Simulation summary

monoclinic AgCuGa2Te2Se2 [C2] by r²SCAN+rVV10 -> bulk modulus 59 GPa
monoclinic Ca3Al2P4 [C2/c] by HSE06 with spin-orbit coupling where it matters, at 300 K -> density-of-states mass of the holes in HSE06 0.49 mₑ
tetragonal ordered MgSe0.5S0.5 [P-4m2] by an optimally tuned hybrid (PBE-based) -> tuned share of exact exchange at short range 43.4 %, spread of the Wannier function that it's tuned on 2.14 Å²
orthorhombic Sc3HfN4 [Cmmm], O_i by r2SCAN -> binding energy of one added O atom 0.13 eV, volume that one added O atom takes up 13.3 Å³, change of the cell's net moment with one O atom added 0.00 μB
chalcopyrite AgGaS2 [I-42d] by r2SCAN -> formation energy -0.63 eV per atom [lab value: formation enthalpy -0.7846 eV/atom (298 K, EMF)]
triclinic ordered TiGe0.125Si0.875 [P-1], compare: mixture by RPBE -> volume in RPBE 15.40 Å³ per atom, formation energy in RPBE -0.712 eV per atom
GdPt2Zn3 [P6/mmm] by r2SCAN -> formation energy -0.78 eV per atom
orthorhombic In24NbV7O56 [Fmm2] by HSE06 -> computed band gap with spin-orbit coupling 2.85 eV
hexagonal CaRu6P4 [P-6m2] by r2SCAN -> computed band gap 0.00 eV
orthorhombic Y2Ni2In [Cmmm] by r2SCAN -> net magnetic moment 0.00 μB per atom
monoclinic Ag2HgGeTeSe3 [Cm], Mg_i by the study of a defect (r²SCAN+rVV10, against HSE06's band edges) -> defect's formation energy in mid-gap, under the growth that favours it 1.16 eV, interstitial's formation energy in mid-gap, from its element -1.44 eV
(112) orthorhombic TiW2Re surface [Immm] by RPBE (remark: on (112), with the saddle 1.27 eV below the gas) -> barrier to splitting gaseous CO in RPBE 0.00 eV
hexagonal Rh2Bi3 [P6_3/mmc] by r2SCAN -> bulk modulus 105 GPa
cubic Rh2TaGa [Fm-3m] by r2SCAN -> formation energy -0.59 eV per atom
orthorhombic scandium disilicide (ScSi2) [Cmcm] by r2SCAN -> volume 16.8 Å³ per atom [lab value: ScSi2 (P6/mmm): volume 14.97 Å³/atom (diffraction)]
(116) tetragonal CaCo2Ge2 surface [I4/mmm] by r2SCAN -> surface energy 1.26 J/m²
monoclinic Hf2CoPd [C2/m] by r2SCAN -> largest atomic moment 0.76 μB, magnetisation 0.00 T, size of the spin polarisation at Fermi level 0.00 %, lead of parallel spins over the best other order -12 meV per magnetic atom
tetragonal Ag2MgGeSe4 [I-4] by r²SCAN+rVV10 -> density 5.13 g/cm³, energy above competing phases 29 meV/atom, cohesive energy 3.40 eV/atom
trigonal Nd3P2Te [P-3m1] by r2SCAN -> density 6.20 g/cm³, energy above competing phases -9 meV/atom, states at Fermi level 0.23 per eV per atom
Tb2Ir2Ga [C2/c], neutral Tb vacancy, Tb-rich by r2SCAN -> formation energy 3.23 eV
monoclinic SrGa2As2 [P2/m] by HSE06 -> computed band gap 0.87 eV
(001) orthorhombic Ca3AsN surface by r2SCAN -> surface energy 0.88 J/m²
hexagonal ordered Sc1.5Ga0.5N [P6_3/mmc] by r2SCAN -> volume 14.2 Å³ per atom
cubic AcVO3 [Pm-3m] by r²SCAN+rVV10 -> computed band gap 0.00 eV
rhombohedral Bi2TeSe2 [R3m] by HSE06 -> computed band gap 0.64 eV [lab value: Bi2TeSe2 (alloy, R-3m): band gap 0.25 eV (ARPES at 10-80 K)]
tetragonal YPdIn5 [P4/mmm] by r2SCAN -> formation energy -0.51 eV per atom
monoclinic germanium arsenide (GeAs) [C2/m] by HSE06+D3 -> volume 21.8 Å³ per atom
defect chalcopyrite ZnGa2Te4 [I-4] by r²SCAN+rVV10 -> computed least direct gap 1.58 eV [lab value: band gap 1.35 eV (defect chalcopyrite, 298 K)]
(210) orthorhombic MnNiAs surface [Pnma] by r2SCAN -> adsorption energy of whole H2O in r2SCAN -0.61 eV
rhombohedral Mg3Pd4Sb [R-3m], V_Sb^{0}, Sb-rich growth conditions by r2SCAN -> formation energy 2.16 eV
monoclinic barium bismuthate [C2/m] by r²SCANh -> net magnetic moment 0.00 μB per atom
(130) orthorhombic Nb4BeC2 surface [Cmcm] by r2SCAN -> adsorption energy of whole NH3 in r2SCAN -1.19 eV